DFT results

formula & space group & case & method & remark & result & experiment \\
\hline
CaZnSn & F-43m & - & r²SCAN & - & volume 25 Å³/atom & CaZnSn (P63mc): volume 23.86 Å³/atom (diffraction) \\
Au7Pd5 (100) & #12 & 6.4 Å thick layer & r2SCAN+SOC & doubtful: it includes the strain energy of another functional's geometry & surface energy 1.4 J/m2 & - \\
CuRuZn2 (10-10) & #166 & 7.7 Å thick layer & r2SCAN+D3(BJ) & - & density of states within about 0.2 eV of the Fermi level 0.574 states/eV per atom & - \\
Ge2Ru2Sr (101) & #139 & 4.0 Å thick layer & r²SCAN & - & work function 4.7 eV & - \\
Au4GaSnSb2 & I4/mmm & - & HISS & - & computed band gap 0.0 eV & - \\
NbAuAl & I4mm & (100) surface, 8.9 Å film & r²SCAN & - & work function 3.9 eV & - \\
γ-H4IN & - & point defect V_I^{×}, supercell size: 48 atoms & r²SCAN & - & computed widest gap near the Fermi level 2.963 eV; computed gap between filled and empty levels 0.302 eV & - \\
CdLiPSe4 & #82 & point defect Zn_Li, 1 out of 5 & optB88-vdW & doubtful: it includes the strain energy of another functional's geometry & substitution energy 2.1 eV & - \\